Ni3CuCa8 (Pm); r2SCAN; volume: 29.4 Å³/atom
GeSe2 (Fdd2); PBEsol; volume: 26.7 Å³/atom
Na2Tl3Br5 (C2/m); HSE06; volume: 33.8 Å³/atom
Al2NiRu (P4/mmm); PBEsol; volume: 12.5 Å³/atom
lonsdaleite (carbon); PET-OMAD-S+D3(BJ) (machine-learned potential); volume: 5.6 Å³/atom [expt.: volume 5.56 Å³/atom (diffraction)]
RbCo2Se2 (I4/mmm); PBEsol; volume: 19.8 Å³/atom
Ru3Cr (Pmmn); r²SCAN+rVV10; volume: 12.9 Å³/atom
IrHfY2Si2 (P-4m2); r2SCAN; volume: 20.1 Å³/atom
In3AlGa4As6Sb2 (Cm); PBEsol; volume: 26.2 Å³/atom
Ni2CoRu3Si4 (P2/m); PBEsol; volume: 12.9 Å³/atom
HgBaAsF (P4/nmm); r2SCAN; volume: 23.4 Å³/atom
Au4Ag3CdIn (Cm); HSE06; volume: 18.2 Å³/atom
ScSCl (Pmmn); SevenNet-0+D3(BJ) (machine-learned potential); volume: 22.8 Å³/atom
CaAu4Ag2 (I4/mmm); PET-OMat-S (machine-learned potential); volume: 20.1 Å³/atom
Ga4PAs2Sb (I-4); HSE06; volume: 23.6 Å³/atom
Sc4Te3Se (C2/m); r2SCAN; volume: 24.4 Å³/atom
AlInN2 (Pna2_1); PET-OMat-S (machine-learned potential); volume: 13.1 Å³/atom
Al2In2SrBaTe8 (P422); PET-MAD-S 1.6+D3(BJ) (machine-learned potential); volume: 35.7 Å³/atom
Cu3NiNb2Ti2 (Pmm2); SevenNet-0 (machine-learned potential); volume: 14.5 Å³/atom
Sn2ZnCu3O6 (P4mm); r²SCAN+rVV10; volume: 14.3 Å³/atom
OsPbBaO6 (C2); SevenNet-0 (machine-learned potential); volume: 17.3 Å³/atom
ZnTa2O6 (P42/mnm); MACE-MPA-0 (machine-learned potential); volume: 11.9 Å³/atom [expt.: ZnTa2O6 (Pbcn): volume 11.32 Å³/atom (diffraction)]
MoNb2Ta3 (Cmmm); PET-OMAD-S (machine-learned potential); volume: 17.2 Å³/atom
Ge6Si5C (Cm); r2SCAN; volume: 19.7 Å³/atom
NiTaSi (Pnma); r2SCAN; volume: 13.2 Å³/atom
Pb4IrCo3Nb4 (P-43m); r2SCAN; volume: 18.9 Å³/atom
SiSn (I2_13); PET-OMat-S (machine-learned potential); volume: 24.4 Å³/atom
BiAs3Te3 (Cm); PBEsol; volume: 27.1 Å³/atom
CoCu2Br4 (I-42m); PBEsol; volume: 23.9 Å³/atom
Al5Ni2PtCo2 (P4/mmm); PBEsol; volume: 12.1 Å³/atom
AuAgCs6O2 (P-6m2); SevenNet-l3i5+D3(BJ) (machine-learned potential); volume: 37.2 Å³/atom
Hg2Au3AgO8 (P-1); PBEsol; volume: 13.0 Å³/atom